antiperovskite Sc3AlC (Pm-3m): calculated and measured properties

Lattice constant a. Measurements give 4.48 Å (powder). Calculations give 4.502 Å with r²SCAN, 4.471 Å with GGA-PBEsol and 4.512 Å with GGA-PBE.